Computed values

DFT (r2SCAN) run on monoclinic Fe9CoPt2 (P2/m, No. 10), +3.6% [001]/[010] shear strain finished: net moment = 2.35 μB/atom
HSE06@PBE run on rocksalt BaSe, 1.5 GPa finished: computed smallest direct gap = 2.851 eV; vs measured: BaSe (NaCl type, Fm-3m) at ambient pressure: smallest direct gap 3.66 eV (single crystal, 2 K, direct gap at X point)
DFT (r2SCAN) run on tetragonal VNbC2 (P4/mmm, No. 123) finished: volume = 10.4 Å³/atom
DFT (PBEsol) run on monoclinic Y3Sc2In3N8 (Cm, No. 8) finished: mean electron mass = 0.38 m_e
HSE06@PBE run on rhombohedral LiBiS2 (R-3m, No. 166) finished: computed band gap = 1.99 eV
SCAN run on Ruddlesden-Popper Sr2HfO4 finished: computed smallest direct gap = 4.344 eV
DFT (PBE) run on orthorhombic ZnSnPAs (Pmm2, No. 25), +1% uniaxial deformation along [010] finished: lowest optical phonon at the zone centre (negative if imaginary) = 66.14 cm⁻¹
DFT (PBEsol) run on Ti5CN4 (I4/m) (remark: doubtful: it includes the strain energy of another functional's geometry) finished: energy of formation = -1.75 eV/atom
AM05 run on monoclinic Pt3NiGe2Si2 (Pm, No. 6) finished: density of states within about 0.2 eV of the Fermi level = 0.297 states/eV per atom
DFT (PBE) run on tetragonal CaTiO2S (P4/mmm, No. 123) finished: shear modulus (Hill average) = 72.15 GPa, Young's modulus (Hill average) = 180.0 GPa, elastic constant C11 = 307.6 GPa, elastic constant C12 = 109.8 GPa, elastic constant C13 = 37.89 GPa
DFT (PBE) run on tetragonal Nb5Ni4P4 (I4/m, No. 87) finished: lattice constant a = 9.990 Å, lattice constant c = 3.534 Å; vs measured: a = 9.93, c = 3.524 Å
rev-vdW-DF2 run on hexagonal In2PCl (P-6m2, No. 187) finished: lattice constant a = 4.180 Å, lattice constant c = 18.27 Å, density = 3.557 g/cm³, mean distance to the nearest neighbour = 2.666 Å
DFT (PBE) run on trigonal PbSiGe2 (P3m1, No. 156), biaxial ε∥ = +1.5%, (0001) plane finished: volume = 27.7 Å³/atom
WC run on cubic LaFeO3 (Pm-3m), at 4 GPa (remark: doubtful) finished: largest spin moment on one atom = 2.380 μB; vs measured: LaFeO3 (Pnma) at ambient pressure: ordered moment 4 μB (for Fe, 290 K, neutron powder diffraction)
DFT (PBEsol) run on tetragonal Mg5LaY4 (P4/mmm, No. 123), -1% uniaxial deformation along [100] finished: computed band gap = 0.00 eV
SevenNet-0 (machine-learned potential) run on rhombohedral InGa2AlSb4 (R3m, No. 160) (remark: without LO-TO splitting) finished: top optical phonon = 273 cm-1
DFT (r2SCAN) run on hexagonal WTi2ReS8 (P-6m2, No. 187) (remark: doubtful: the average over energy may be far from the value at the Fermi level itself, and can even change the other way) finished: density of states within about 0.4 eV of the Fermi level = 0.323 states/eV per atom, spin polarisation near the Fermi level = 34.45 %
PET-OMat-S (machine-learned potential) run on rhombohedral Co2CuAl2 (R-3m, No. 166), biaxial ε∥ = -3.6%, (0001) plane finished: volume = 12.0 Å³/atom
DFT (PBE) run on HfSn3O8 (R-3m) finished: mean electron mass = 0.36 m_e
PET-OMat-S (machine-learned potential) run on tetragonal Cu2PbNP (P4/mmm, No. 123) finished: elastic constant C44 = 0.69 GPa
WC run on tetragonal Be12Zr (I4/mmm, No. 139) finished: density of states within about 0.4 eV of the Fermi level = 0.188 states/eV per atom
PET-OMat-S (machine-learned potential) run on orthorhombic AuAg2CuIn12 (Pmm2, No. 25) finished: volume = 25.5 Å³/atom
SevenNet-0 (machine-learned potential) run on cubic HgAgO (F-43m, No. 216) finished: energy of formation = 0.09 eV/atom
DFT (PBEsol) run on Zr2Rh4AlSb (R-3m) finished: computed band gap = 0.00 eV